DFT results

| Compound | Space group | Case | Method | Remark | Result | experiment |
|---|---|---|---|---|---|---|
| PuNiC<sub>2</sub> | Amm2 | - | DFT-r2SCAN | - | DOS within ~0.4 eV of E<sub>F</sub> 0.834 states/eV per atom; spin polarization near E<sub>F</sub> 63.35 %; largest on-site spin moment 4.681 Bohr magnetons | - |
| SnPtS2Se2 | Cm | - | r2SCAN+D3(BJ)-ATM+SOC | doubtful: it includes the strain energy of another functional's geometry | E<sub>f</sub> -0.49 eV/atom | - |
| PbI<sub>2</sub> | P3m1 | - | DFT-HSE06 | - | calculated energy band gap 2.94 eV | PbI2 (P-3m1): band gap = 2.55 eV (a direct gap, at about 4 K, from the exciton series) |
| SrMgSi | Pnma | scandium substitutional on strontium (Sc<sub>Sr</sub>), 1 of 16 replaced | DFT-r2SCAN | doubtful | total spin magnetic moment of the cell 0.500 Bohr magnetons; largest on-site spin moment 0.128 Bohr magnetons | - |
| Pt<sub>7</sub>Sn | Fm-3m | iridium substitutional on platinum (Ir<sub>Pt</sub>) (next to 12 Pt), 1 of 28 replaced | DFT-PBEsol | - | substitution energy E<sub>sub</sub> 0.37 eV | - |
| Zn<sub>7</sub>Se<sub>2</sub>Te<sub>5</sub> | Cm | bromine substitutional on tellurium (Br<sub>Te</sub>) (site 5 of 5), 1 of 15 replaced | DFT-PBEsol | - | calculated largest eigenvalue gap in the neighborhood of the Fermi level 0.506 eV; calculated energy gap between occupied and unoccupied states 0.000 eV | - |
| SnGe<sub>2</sub> | I4<sub>1</sub>/amd | aluminum substitutional on tin (Al<sub>Sn</sub>), 1 of 10 replaced | r2SCAN+rVV10 | - | DOS within ~0.4 eV of E<sub>F</sub> 0.146 states/eV per atom | - |
| Cs<sub>2</sub>NbSeCl<sub>5</sub> | I4mm | - | PET-OMAD-S+D3(BJ) (machine-learned potential) | - | average volume per atom 27.6 Å³/atom | - |